Calculations on Co2Pt5NiSi8 (Cm) with DFT-LDA yield an electronic DOS in a window of about ±0.4 eV centered on the Fermi energy of 0.252 states/eV per atom.
With PET-OMAD-S (machine-learned potential), we obtain for PbCdSe2 (P3m1) an elastic modulus C$_{11}$ of 47.38 GPa, an elastic modulus C$_{12}$ of 28.79 GPa, an elastic modulus C$_{13}$ of 30.68 GPa, an elastic modulus C$_{33}$ of 60.46 GPa and an elastic modulus C$_{44}$ of -15.67 GPa.
Calculations on Zn$_2$HfBa (P4/mmm) with DFT-LDA yield a computed VBM–CBM gap of 0.00 eV.
With MEAM (force field), we obtain for PdCo (Pmmn) (under biaxial strain of -0.75% in the (010) plane) (remark: doubtful: it relaxed to a cell whose proportions differ from the given one's by over 8%) a strain-induced change in total energy of 2.358 meV/atom and a mean in-plane normal stress in the tension-positive convention of -3.897 GPa.
With GGA-PBE, we obtain for zinc-blende HgTe (constrained to the CdTe lattice) an average distance from each atom to its closest neighbor of 2.866 Å and a mean bond length between the Hg site and its 4 nearest neighbours of 2.866 Å.
With PET-OMat-S (machine-learned potential), we obtain for AlCuAg (P3m1) (at p = 9 GPa) an average volume per atom of 14.1 Å³ per atom.
With GGA-PBEsol, we obtain for MgS (P6$_3$mc) (under biaxial strain of +2% in the (0001) plane) (remark: without LO-TO splitting) an ω$_{max}$(Γ) of 403 1/cm. Experimentally, unstrained MgS (Fm-3m) has a highest zone-centre phonon of 240 cm⁻¹ (infrared spectroscopy).
Calculations on Mn$_3$LiKO$_6$ (C2) (at p = 8 GPa) with SevenNet-0 (machine-learned potential) yield an average volume per atom of 11.4 Å³ per atom.
Calculations on TaWSi4 (Cmmm) (-2.25% uniaxial strain along [001]) with GGA-PBEsol yield a longest Si bond length in the first coordination shell of 2.684 Å and an average transverse strain of 0.312 %.
With GGA-PBEsol, we obtain for GeV3C3Sn (Pmm2) an electronic DOS in a window of about ±0.2 eV centered on the Fermi energy of 0.540 states/eV per atom.
With Stillinger-Weber (force field), we obtain for ordered CdS$_{0.25}$Se$_{0.5}$Te$_{0.25}$ (Pmm2) (uniaxial strain ε = -1% along [010]) an average volume per atom of 28.3 Å³ per atom.
Calculations on rutile VO$_2$ with GGA-PBEsol yield a N(E$_F$) of 0.486 states/eV per atom, a degree of spin polarisation around E$_F$ of 99.93 % and a highest spin magnetic moment among all atomic sites of 1.187 μ_B.